DFT results

1. cubic Cs<sub>2</sub>AgLaCl<sub>6</sub> (Fm-3m): HSE06@PBE calculated min. direct gap 5.747 eV
2. tetragonal RbCoC<sub>4</sub>O<sub>4</sub> (I-4), in the unit cell of CsCoC<sub>4</sub>O<sub>4</sub>: DD-PBE0 calculated min. direct gap 6.940 eV
3. trigonal MgZn<sub>2</sub>O<sub>3</sub> (P-3m1), (0001) in-plane biaxial strain of +1.6%: DD-r²SCANH calculated min. direct gap 4.091 eV [experiment: MgZn2O3 (alloy, P63mc): band gap = 3.99 eV (film, optical transmission)]
4. rock-salt BaO (Fm-3m): sX-LDA calculated min. direct gap 2.816 eV, m<sub>h</sub>* (harmonic average over directions) 0.900 m_e [experiment: smallest direct gap = 3.98 eV (NaCl type, single crystal, 2 K, direct gap at X point)]